First-principles data

With r²SCAN, we obtain for La2ScZn (P4mm) an a of 3.569 Å, a unit-cell parameter c of 8.803 Å, a mass density of 5.749 g/cc, an average nearest-neighbour interatomic distance of 3.129 Å and a shortest interatomic distance of 2.854 Å.
With r²SCAN, we obtain for a Ti_Bi center in Li2AgBiCl6 (R3) (substitution level 1/4) an a of 6.608 Å, a unit-cell parameter c of 18.00 Å, a ⟨d_NN⟩ (dopant site, 6-fold coordination) of 2.446 Å and a change in average atomic volume of -2.239 %.
Calculations on a Zr_Nb center (site 1 of 2) in TaNb2WCo12 (P3m1) (substitution level 1/6) with r²SCAN yield an a of 5.109 Å, a unit-cell parameter c of 8.215 Å, a ⟨d_NN⟩ (dopant site, 12-fold coordination) of 2.606 Å and a change in average atomic volume of 0.568 %.
Calculations on Zn substituting for Al in Sc2VAlO6 (R3) (1 in 4) with r²SCAN yield an a of 5.144 Å, a unit-cell parameter c of 13.68 Å, a ⟨d_NN⟩ (dopant site, 6-fold coordination) of 2.105 Å and a change in average atomic volume of 1.260 %.
With r2SCAN+D3(BJ), we obtain for a vanadium substitutional on Cu in copper metasilicate (Pmma) (with 12.5% vanadium) (remark: not the ground state) an a of 8.811 Å, a b-axis lattice constant of 2.839 Å, a unit-cell parameter c of 4.526 Å, a ⟨d_NN⟩ (dopant site, 4-fold coordination) of 1.931 Å and a change in average atomic volume of 0.176 %.
Calculations on a Si_C center in Ti3AuC (Pm-3m) (substitution level 1/8) with r²SCAN yield an a of 4.210 Å, a ⟨d_NN⟩ (dopant site, 6-fold coordination) of 2.281 Å and a change in average atomic volume of 3.429 %.
With r2SCAN+rVV10, we obtain for Ca substituting for Ti in ZrTiTe4 (P2/m) (1 in 4) an a of 6.615 Å, a b-axis lattice constant of 3.973 Å, a unit-cell parameter c of 6.857 Å, a ⟨d_NN⟩ (dopant site, 6-fold coordination) of 3.056 Å and a change in average atomic volume of 3.303 %.
With r²SCAN, we obtain for FrRbO4 (C2/m) an a of 7.820 Å, a b-axis lattice constant of 4.329 Å, a unit-cell parameter c of 8.450 Å, a mass density of 4.792 g/cc, an average nearest-neighbour interatomic distance of 1.852 Å and a lattice angle β of the conventional cell of 115.5 deg.
With r²SCAN, we obtain for a B_N center in Y4CNSe2 (P2/m) (substitution level 1/4) an a of 6.496 Å, a b-axis lattice constant of 3.750 Å, a unit-cell parameter c of 6.880 Å, a ⟨d_NN⟩ (dopant site, 6-fold coordination) of 2.579 Å and a change in average atomic volume of 2.052 %.
Calculations on a Cd_Au center in CaPdAuAg (I-4m2) (substitution level 1/8) with r²SCAN yield an a of 4.216 Å, a unit-cell parameter c of 8.472 Å, a ⟨d_NN⟩ (dopant site, 12-fold coordination) of 3.002 Å and a change in average atomic volume of 0.612 %.
Calculations on Zn substituting for Al (8-fold site) in RuRh2Al3 (P4/mmm) (1 in 12) with r²SCAN yield an a of 2.976 Å, a unit-cell parameter c of 8.945 Å, a ⟨d_NN⟩ (dopant site, 8-fold coordination) of 2.589 Å and a change in average atomic volume of 0.005 %.
Calculations on YZr3N4 (Pm-3m) with r²SCAN yield an a of 4.653 Å.
With r²SCAN, we obtain for a Be_Al center in B2 ruthenium aluminide (Pm-3m) (with 3.7% beryllium) an a of 2.976 Å, a ⟨d_NN⟩ (dopant site, 8-fold coordination) of 2.520 Å and a change in average atomic volume of -0.659 %.
With r²SCAN, we obtain for Bi substituting for Ag in chalcopyrite AgInSe2 (I-42d) (1 in 8) an a of 6.289 Å, a ⟨d_NN⟩ (dopant site, 4-fold coordination) of 2.877 Å and a change in average atomic volume of 3.680 %.
Experimentally, AgFeS2 (I-42d) has a = 5.66, c = 10.3 Å (chalcopyrite, 298 K). Calculations on AgFeS2 (I-42d) with r²SCAN yield an a of 5.654 Å and a unit-cell parameter c of 10.40 Å.
Calculations on a Cu_Cd center in Mg3CdO4 (Pmn21) (substitution level 1/4) with r²SCAN yield an a of 6.689 Å, a b-axis lattice constant of 5.786 Å, a unit-cell parameter c of 5.180 Å, a ⟨d_NN⟩ (dopant site, 4-fold coordination) of 2.014 Å and a change in average atomic volume of -2.136 %.
Calculations on a Br_Se center in Ni5InSe (P4/mmm) (substitution level 1/4) with r²SCAN yield an a of 3.712 Å, a unit-cell parameter c of 6.675 Å, a ⟨d_NN⟩ (dopant site, 8-fold coordination) of 2.429 Å and a change in average atomic volume of 1.207 %.
In the lab, BaH2I2O7 (C2/c) shows b = 7.981 Å (single crystal, 295 K, single-crystal X-ray diffraction, on the paper's own axes). With PBEsol, we obtain for BaH2I2O7 (C2/c) an a of 13.14 Å, a b-axis lattice constant of 7.951 Å, a unit-cell parameter c of 8.931 Å and a lattice angle β of the conventional cell of 131.5 deg.
With r²SCAN, we obtain for a Cd_Nb center in NbAu2 (P6/mmm) (substitution level 1/9) an a of 4.676 Å, a unit-cell parameter c of 2.760 Å, a ⟨d_NN⟩ (dopant site, 14-fold coordination) of 3.024 Å and a change in average atomic volume of 1.222 %.
With r²SCAN, we obtain for La4YSe5 (I4/mmm) an a of 4.274 Å and a unit-cell parameter c of 30.21 Å.
Measurements on Mg3Pr (Fm-3m) find a = 7.388 Å (BiF3 type (D03)) and a density of 3.485 g/cm³ (Fe3Al type, single crystal). With PBEsol, we obtain for Mg3Pr (Fm-3m) an a of 7.344 Å, a mass density of 3.586 g/cc, an average nearest-neighbour interatomic distance of 3.180 Å and a shortest interatomic distance of 3.180 Å.
Calculations on a B_Te center (site 2 of 2) in mitrofanovite Pt3Te4 (R-3m) (substitution level 1/16) with r²SCAN yield an a of 3.959 Å, a unit-cell parameter c of 37.48 Å, a ⟨d_NN⟩ (dopant site, 3-fold coordination) of 2.105 Å and a change in average atomic volume of -1.039 %.
With HSE06, we obtain for an Al_Si center in ZnTiSiO5 (Cc) (substitution level 1/4) an a of 7.116 Å, a b-axis lattice constant of 8.156 Å, a unit-cell parameter c of 7.364 Å, a ⟨d_NN⟩ (dopant site, 4-fold coordination) of 1.745 Å and a change in average atomic volume of 2.103 %.
Calculations on Co4Ni3Ag (P2/m) with r²SCAN yield an a of 4.456 Å, a b-axis lattice constant of 2.518 Å and a unit-cell parameter c of 8.367 Å.
Calculations on P substituting for Se (site 2 of 2) in ZnIn2S2Se2 (P1) (1 in 10) with r²SCAN yield an a of 5.607 Å, a b-axis lattice constant of 5.638 Å, a unit-cell parameter c of 6.886 Å, a ⟨d_NN⟩ (dopant site, 3-fold coordination) of 2.468 Å and a change in average atomic volume of -0.101 %.
Calculations on CsCaP (P4/nmm) with r²SCAN yield an a of 5.083 Å and a unit-cell parameter c of 8.101 Å.
Calculations on an Al_Zn center (site 2 of 3) in Mg3Cd2Zn3Se8 (Pm) (substitution level 1/6) with r²SCAN yield an a of 7.257 Å, a b-axis lattice constant of 4.196 Å, a unit-cell parameter c of 13.81 Å, a ⟨d_NN⟩ (dopant site, 4-fold coordination) of 2.483 Å and a change in average atomic volume of 1.404 %.
With r²SCAN, we obtain for Mg substituting for Li in LiN3 (C2/m) (1 in 12) an a of 5.577 Å, a b-axis lattice constant of 3.271 Å, a unit-cell parameter c of 4.951 Å, a ⟨d_NN⟩ (dopant site, 6-fold coordination) of 2.184 Å and a change in average atomic volume of 0.956 %.
Calculations on a Si_Sb center in anti-Th3P4-type Y4Sb3 (substitution level 1/12) with r²SCAN yield an a of 9.173 Å, a ⟨d_NN⟩ (dopant site, 8-fold coordination) of 3.064 Å and a change in average atomic volume of -0.986 %.
As measured, SnSe (Fm-3m) has a = 6.02 Å (cF8). As measured, SnSe (Pnma) has a density of 6.179 g/cm³. With r²SCAN, we obtain for NaCl-type tin selenide an a of 6.024 Å, a mass density of 6.006 g/cc, an average nearest-neighbour interatomic distance of 3.012 Å and an average bond length from Sn to its 6 closest atoms of 3.012 Å.
Calculations on AgSeO3 (P-1) with rev-vdW-DF2 yield an a of 3.781 Å, a b-axis lattice constant of 5.847 Å, a unit-cell parameter c of 7.825 Å, a mass density of 4.829 g/cc, an average nearest-neighbour interatomic distance of 1.826 Å and a mean layer spacing of 7.326 Å.
Calculations on a Zn_Co center in Ir2CoNi (I4/mmm) (with 20% zinc) with PBEsol yield an a of 3.725 Å, a unit-cell parameter c of 7.130 Å, a ⟨d_NN⟩ (dopant site, 12-fold coordination) of 2.626 Å and a change in average atomic volume of 1.142 %.